Calculated properties

Formula	Space group	Case	Theory	Remark	Result	experiment
trivanadium tetrasulfide (V₃S₄)	P6₃/m, hexagonal	-	DFT (PBE)	-	density of states within about 0.4 eV of the Fermi level 0.604 states/eV per atom	-
Ni₂Co	C2/m, monoclinic	-	MEAM (force field)	-	shear modulus (Hill average) 92.46 GPa; Young's modulus (Hill average) 241.5 GPa; Poisson's ratio (Hill average) 0.306; longitudinal speed of sound in a polycrystal 6.102 km/s; transverse speed of sound in a polycrystal 3.226 km/s; elastic Debye temperature 483.0 K	-
CrCS	Pmn2₁, orthorhombic	-	DFT (PBEsol)	-	energy of formation 0.19 eV/atom	-
CuC₂N₂S₂	P-1, triclinic	neutral missing S atom, 28-atom cell	r2SCAN+D3(BJ)	-	density of states within about 0.4 eV of the Fermi level 0.268 states/eV per atom	-
GaTeCl	Pnnm	-	r2SCAN+D3(BJ)	-	lattice constant a 5.849 Å; lattice constant b 14.43 Å; lattice constant c 4.089 Å; density 4.480 g/cm³; mean distance to the nearest neighbour 2.335 Å; mean spacing of the layers 7.214 Å	a = 5.852, b = 14.466, c = 4.082 Å (diffraction, on the paper's own axes); GaTeCl (phase not stated): density 4.17 g/cm³
Cd6SeSTe4	Cm	-	LAK	-	hole mass (harmonic mean over directions) 0.251 m_e	-
(110) D03 triiron aluminide surface	-	6.0 Å film	DFT (LDA)	-	work function 4.81 eV	-
ordered PtTe₀.₅S₁.₅	-	freestanding sheet	SevenNet-l3i5 (machine-learned potential)	-	energy of formation -0.34 eV/atom	-
NbTaY₂O₈	P2, monoclinic	-	SevenNet-0+D3(BJ) (machine-learned potential)	-	shear modulus (Hill average) 63.20 GPa; Young's modulus (Hill average) 165.3 GPa; highest zone-centre vibration of the computed cell 782.3 cm⁻¹; energy of mixing from YNbO4 and YTaO4 in the P2/c structure 0.738 meV/atom; Poisson's ratio (Hill average) 0.307; longitudinal speed of sound in a polycrystal 5.929 km/s	-
Al₂Ga₂SbAs₃	Cm, monoclinic	-	PW91	doubtful: it includes the strain energy of another functional's geometry	energy of mixing from GaAlSb2 and GaAlAs2 in the Cm structure 13.30 meV/atom	-
2H-tungsten disulfide	P6₃/mmc, hexagonal	freestanding sheet, 4 layers	HSE06@PBE	-	ionization energy 5.36 eV	WS2 (R3m): ionisation energy 5.74 eV (film, 1 layer)
NaScO2	I41/amd	Mg substituting for Sc, 1 in 8	PET-OMat-S (machine-learned potential)	-	substitution energy 3.63 eV	-